Calculated properties

As2Ba2Hg (space group Cmc21), -2.4% biaxial strain in the (001) plane, other dimensions held
functional: LDA
calculated band gap: 0.0 eV

CdPb3Zr5 (space group P63/mcm)
functional: MACE-MPA-0 (machine-learned potential)
volume per atom: 23 A^3/atom

B2 InY (space group Pm-3m)
functional: PBEsol
DOS within ~0.2 eV of E_F: 0.491 states/eV per atom
average Fermi velocity: 4.135 10⁵ m/s
arithmetic mean of the Voigt and Reuss shear moduli: 23.56 GPa
E_VRH: 63.05 GPa
elastic constant C11: 73.66 GPa
elastic constant C12: 60.45 GPa

HInS (space group P-6m2)
functional: WC
calculated band gap: 0.0 eV

C2Hf3ScTe2 (space group P-3m1), P-3m1 order with 17% unlike pairs
functional: r2SCAN
DOS within ~0.4 eV of E_F: 0.306 states/eV per atom
total energy with respect to the P3m1-ordered phase: -0.005 meV/atom

double perovskite barium erbium niobate
functional: PBEsol
lattice parameter along the a axis: 8.385 angstrom
volumetric mass density: 7.108 g cm⁻³
mean nearest-neighbour distance: 2.205 angstrom
experiment: a = 8.427 Å (cubic double perovskite)

L10 FePd (space group P4/mmm), spins parallel
functional: LDA (VWN)
calculated band gap: 0.0 eV

Mo4Co2NiPt (space group Pmm2)
functional: SOGGA
DOS within ~0.4 eV of E_F: 0.841 states/eV per atom

Au2BiIn (space group P4/mmm), -2.25% uniaxial strain along [100]
functional: HSE06
calculated band gap: 0.0 eV

C10H3Br2Cl2IN2 (space group P1), at 2 GPa
functional: rVV10
remark: doubtful
directional harmonic mean hole mass ⟨1/m_h*⟩⁻¹: 3.617 m_e

ordered Mg0.4Zn0.6O (space group Imm2), -4.5% biaxial strain in the (001) plane, other dimensions held
functional: r2SCAN
electron band mass: 0.30 m_e

Ge4Ir8Li3Mg (space group I4/mmm)
functional: PBEsol
elastic constant C33: 304.8 GPa
elastic constant C44: 77.83 GPa
Poisson's ratio ν_H in the Hill approximation: 0.293
v_L (polycrystal): 4.639 km/s
polycrystalline shear wave velocity: 2.512 km/s
Debye temperature from elastic wave velocities: 353.2 K

MnScSi (space group Pnma)
functional: MVS
magnetic moment per atom: 0.0 μB per atom

Co3MnPd (space group Imm2), -3.6% biaxial strain in the (010) plane, other dimensions held
functional: PBEsol
remark: doubtful
DOS within ~0.2 eV of E_F: 1.283 states/eV per atom
spin polarisation in the vicinity of the Fermi level: -16.81 %
maximum local spin moment: 1.327 μB
total energy per atom referenced to zero strain: 48.58 meV/atom
mean in-plane stress (negative in compression): -21.25 GPa

Ni5Ag3 (space group Cmmm)
functional: PBEsol
formation energy: 0.3 eV/atom

Pd8Rh (space group I4/mmm), +0.75% biaxial strain in the (001) plane
functional: PET-OMAD-S (machine-learned potential)
total energy per atom referenced to zero strain: 0.634 meV/atom
mean in-plane stress (negative in compression): 0.928 GPa

defect chalcopyrite HgGa2Se4 (space group I-4), +3% uniaxial strain along [001], other dimensions held
functional: HSE06@PBE
calculated band gap: 1.7 eV
experiment: unstrained HgGa2Se4 (I-4): band gap = 1.93 eV (a direct gap, at an unstated temperature)

Mn3MoPd12 (space group P4/mmm), at 6 GPa
functional: PBEsol
DOS within ~0.4 eV of E_F: 0.862 states/eV per atom
spin polarisation in the vicinity of the Fermi level: 22.44 %
maximum local spin moment: 3.736 μB

wurtzite-kesterite Ag2S4SiZn, at 1.5 GPa
functional: GLLB-SC
directional harmonic mean hole mass ⟨1/m_h*⟩⁻¹: 0.911 m_e

AlCe2Rh3 (space group R-3m)
functional: WC
volume per atom: 18 A^3/atom

Ge2H6Zn (space group P21/c)
functional: optB88-vdW
calculated band gap: 2.5 eV

TaNb2Mo3 (space group I4/mmm), I4/mmm order with 56% unlike pairs
functional: r2SCAN
formation energy: -0.2 eV/atom

Al4AuCo2 (space group Imm2)
functional: HSE03
DOS within ~0.2 eV of E_F: 0.317 states/eV per atom

CoIr2Zn (space group P4mm)
functional: r2SCAN
remark: doubtful
elastic constant C44: 157.6 GPa
orbital contribution to the magnetic moment of the most magnetic element: 0.058 μB
Poisson's ratio ν_H in the Hill approximation: 0.281
v_L (polycrystal): 4.787 km/s
polycrystalline shear wave velocity: 2.641 km/s
Debye temperature from elastic wave velocities: 370.8 K